Calculated properties

We ran DFT (PBEsol) on trigonal Cs3Sb2Br9 (P-3m1, no. 164) and found that its average volume per atom is 36.8 Å3/atom. As measured, it has a volume of 37.80 Å³/atom (diffraction).
When cubic Y3Ga5O12 (Ia-3d, no. 230) is calculated with PBE+D3, the average volume per atom is 11.7 Å3/atom. As measured, it has a volume of 11.55 Å³/atom (diffraction).
When orthorhombic KNb3O8 (Cmcm, no. 63) is calculated with hybrid DFT (HSE06), the average volume per atom is 15.2 Å3/atom. When KNb3O8 (Cmcm) is measured, the volume is 14.91 Å³/atom (diffraction).
We ran HSEsol on A15 V3Ga and found that its average volume per atom is 14.0 Å3/atom.
We ran rVV10 on NaCl-type HoN and found that its average volume per atom is 14.8 Å3/atom. As measured, it has a volume of 14.44 Å³/atom (diffraction).
We ran r2SCAN+rVV10 on zinc-blende BeSe (F-43m, no. 216) and found that its average volume per atom is 17.1 Å3/atom.
We ran HSEsol on full-Heusler Ni2TiIn and found that its average volume per atom is 13.5 Å3/atom.
When rock-salt CeN is calculated with MS2, the average volume per atom is 16.0 Å3/atom. Experiment gives CeN (Fm-3m) a volume of 15.73 Å³/atom (diffraction).
When AlB2-type HfB2 (P6/mmm, no. 191) is calculated with BEEF-vdW, the average volume per atom is 10.0 Å3/atom. In experiments on HfB2 (P6/mmm), the volume is 9.90 Å³/atom (diffraction).
We ran BLYP on pyrochlore La2Zr2O7 and found that its average volume per atom is 15.0 Å3/atom. When it is measured, the volume is 14.26 Å³/atom (diffraction).
When Y3Fe5O12 (Ia-3d) is calculated with BLYP, the average volume per atom is 12.3 Å3/atom. In experiments on it, the volume is 11.79 Å³/atom (diffraction).
We ran PBE0 on monoclinic double perovskite Sr2YNbO6 and found that its average volume per atom is 14.0 Å3/atom. Measurements on Sr2YNbO6 (P21/c) find a volume of 14.05 Å³/atom (293 K, diffraction).
When CsCl-type ScPd is calculated with DFT (r2SCAN), the average volume per atom is 17.9 Å3/atom. Measurements on ScPd (Pm-3m) find a volume of 17.69 Å³/atom (diffraction).
We ran optB88-vdW on Be4B (P4/nmm) and found that its average volume per atom is 7.8 Å3/atom. Measurements on it find a volume of 8.00 Å³/atom (diffraction).
We ran DFT-LDA on trigonal EuCd2P2 (P-3m1, no. 164) and found that its average volume per atom is 21.2 Å3/atom.
When orthorhombic BaHo2CuO5 (Pnma, no. 62) is calculated with revPBE, the average volume per atom is 14.2 Å3/atom. Experimentally, it has a volume of 13.67 Å³/atom (diffraction).